Computed values

| Compound | Theory | N(E) within ~0.2 eV of EF [states/eV per atom] | Mean magnitude of the group velocity on the Fermi surface [10⁵ m/s] | Intraband plasma frequency ωp (isotropic average) [eV] | Direction-averaged ρλ [10⁻¹⁶ Ω m²] | lab value |
|---|---|---|---|---|---|---|
| B1 TaC | r2SCAN | 0.300 | 9.977 | 8.453 | 6.976 | plasma energy 7.9 eV (fit to optical phase data) |